Simulation summary

Ti10ON (space group P-1) by DFT-r2SCAN → calculated electronic band gap 0.0 eV
Sn2ZnNiU2 (space group P-6m2), +3% biaxial strain in the (0001) plane by WC → net magnetization 0.9 μB/atom
cubic nickel(II) oxide, +1.6% biaxial strain in the (001) plane by rigid-ion Morse (force field) (remark: not the ground state) → lowest ω_opt(Γ) (< 0 if imaginary) 298.3 cm^-1
B6Sb (space group R-3m) by PET-OMAD-S (machine-learned potential) → E_f 0.0 eV per atom
FeTlF6 (space group R-3) by DFT-r2SCAN → me* 1.34 m₀
SnAg2S2Te (space group Cmc21), +1.5% uniaxial strain along [100] by DFT-HSE06 → maximum first-shell S–neighbour separation r_max 2.588 Å, mean transverse normal strain -0.483 %
NbFeIrNi (space group Pmmm), -4.5% biaxial strain in the (001) plane by TPSS → net magnetization 0.4 μB/atom
HgPb5Se3Te3 (space group P3m1) by DFT-PBEsol → cell volume per atom 30 Å³ per atom
Ni3Mn2Ge (space group P63/mmc) by DFT-PBEsol → net magnetization 1.4 μB/atom
Hf2Nb3N4 (space group P-3m1), on the lattice of Hf2Zr3N4 by DFT-r2SCAN → calculated electronic band gap 0.0 eV
AgAuBr5 (space group C2/m), -1.6% biaxial strain in the (100) plane by r2SCAN+D3(BJ) → density of states within about 0.2 eV of the Fermi energy 0.239 states/eV per atom, elastic strain energy 2.983 meV/atom, direction-averaged in-plane stress σip (positive for tension) -0.972 GPa
Nb2C (space group P-3m1) by rev-vdW-DF2 → cell volume per atom 14 Å³ per atom
AuBaP (space group P-6m2) by SevenNet-0 (machine-learned potential) → cell volume per atom 27 Å³ per atom
fergusonite lutetium niobate, -1% uniaxial strain along [010] by r2SCAN+SOC → cell volume per atom 12 Å³ per atom
PdCoIr2Si2 (space group P3m1) by DFT-PBEsol → cell volume per atom 13 Å³ per atom
Ga3In5As5Sb3 (space group R3m), +1.2% biaxial strain in the (0001) plane by CHGNet 0.3.0+D3(BJ) (machine-learned potential) (remark: doubtful: it relaxed to a cell whose proportions differ from the given one's by over 8%) → elastic strain energy 0.481 meV/atom, direction-averaged in-plane stress σip (positive for tension) 0.253 GPa
LaNiO6Br (space group P312) by DFT-PBEsol (remark: not the ground state; doubtful: two programs disagree under PBEsol) → ν_VRH 0.335, isotropic aggregate VP 6.106 km s⁻¹, isotropic aggregate VS 3.043 km s⁻¹, elastic Debye temperature θD 437.7 K
Bi3KCs (space group Fmmm) by TPSS (remark: doubtful: it includes the strain energy of another functional's geometry) → E_f -0.3 eV per atom
Al2H2FBr3 (space group P3m1) by r2SCAN+D3(BJ) → E_f -0.8 eV per atom
Pd6FeHf (space group P4/mmm), -1.6% biaxial strain in the (001) plane by DFT-HSE06 → density of states within about 0.2 eV of the Fermi energy 0.201 states/eV per atom, spin polarization around the Fermi energy -0.52 %, largest local spin magnetic moment μ_spin 3.901 μB
NiPt2Co3 (space group P3m1) by OFR2 (remark: doubtful: it includes the strain energy of another functional's geometry) → E_f 0.0 eV per atom
Rh3Te4 (space group R-3m) by rev-vdW-DF2 → E_f -0.2 eV per atom
omega-phase titanium, +1% uniaxial strain along [0001] by GFN1-xTB (tight binding) → cell volume per atom 18 Å³ per atom; vs lab value: unstrained Ti (P63/mmc): volume 17.66 Å³/atom (diffraction)
W4Te7Se (space group Cm) by rev-vdW-DF2 (remark: doubtful) → me* 0.46 m₀
Sr9Te2SeC9 (space group P-62m), on the lattice of Ca9Te2SeC9 by DFT-r2SCAN → average nearest-neighbor distance 2.142 Å, mean distance between the Sr site and its first-shell neighbors 2.835 Å
Zn2SnPbW2O12 (space group P-3), on the lattice of Zn2SnGeW2O12 by DFT-PBEsol → average nearest-neighbor distance 1.929 Å, average Pb-site bond length (6 nearest neighbors) 2.127 Å
Cd2BeMgTe4 (space group P3m1), on the lattice of MgBeZn2Te4 by AM05 → directional harmonic mean hole mass ⟨1/mh*⟩⁻¹ 0.341 m₀
TiHfSi2O8 (space group P3) by DFT-PBEsol → E_f -2.9 eV per atom
Ti3SnO8 (space group P2), -0.75% uniaxial strain along [100] by DFT-r2SCAN → cell volume per atom 11 Å³ per atom
BaSrMgGa2P4 (space group Cm) by SevenNet-l3i5 (machine-learned potential) → E_f -0.7 eV per atom
AlLa2Si2 (space group Immm) by MACE-MPA-0 (machine-learned potential) → lowest ω_opt(Γ) (< 0 if imaginary) 94.44 cm^-1
PdNiCo2 (space group P4/nmm) by PET-OMat-S (machine-learned potential) → lowest ω_opt(Γ) (< 0 if imaginary) 74.55 cm^-1